crystal & symmetry & theory & volume [Å³/atom] & experiment \\
\hline
PON3H6 & P21/c & r2SCAN+rVV10 & 8.5 & volume = 9.05 Å³/atom (diffraction) \\